DFT results

crystal & symmetry & system & measured & theory & remark & result \\
\hline
Ba$_5$Bi$_3$ & #193 & (0001) slab & - & RPBE & relaxed again to a volume 8% larger than its try's & adsorption energy of C by RPBE 4.13 eV \\
NiCoRh4O8 & F-43m & - & - & DFT-r2SCAN & - & volume 10.9 Å³ per atom \\
Ir$_2$Si$_3$Te$_3$ & #148 & - & - & RPBE & −0.11 eV on another face & adsorption energy of H by RPBE -0.46 eV \\
TbBiTe & P4/nmm & (110) surface & - & r2SCAN+rVV10 & - & surface energy 0.70 J/m² \\
Sc$_5$Mg$_2$Hf$_2$Ga$_4$B$_{16}$ & #166 & - & - & DFT-PBEsol & - & density 5.55 g/cm³; states at Fermi level 0.24 per eV per atom \\
pure-silica chabazite (SiO$_2$) & #166 & - & SiO2 (P3221): volume = 12.56 Å³/atom (298 K, diffraction) & r2SCAN+rVV10 & - & volume 21.9 Å³ per atom \\
SbSeBr & P321 & (0001) surface & - & r2SCAN+D4 & - & surface energy 0.07 J/m² \\
Ni$_2$IrGa$_3$ & #65 & (041) slab, spin polarisation off & - & DFT-r2SCAN & - & work function 4.74 eV \\
Na2Sn3B3N3Se4 & P321 & - & - & r2SCAN+rVV10 & - & density 4.44 g/cm³; energy above competing phases 95 meV/atom; cohesive energy 4.71 eV/atom \\
GeSiS$_3$ & #1 & - & - & the Bethe-Salpeter equation (on r2SCAN's bands) & - & binding energy of the lowest singlet exciton by the Bethe-Salpeter equation 0.285 eV; separation of the lowest singlet from the first that isn't dark 0.000 meV; height of the lowest singlet exciton above the lowest triplet 114.4 meV \\
Sr$_2$SnGeS$_4$ & #8 & - & - & DFT-r2SCAN & - & electronic permittivity by r2SCAN 6.72 \\
RbAgTe & #129 & (001) slab & - & HSE06, as a correction to r2SCAN+rVV10 & - & ionisation energy by HSE06 2.41 eV; electron affinity by HSE06 at the most stable face 0.68 eV \\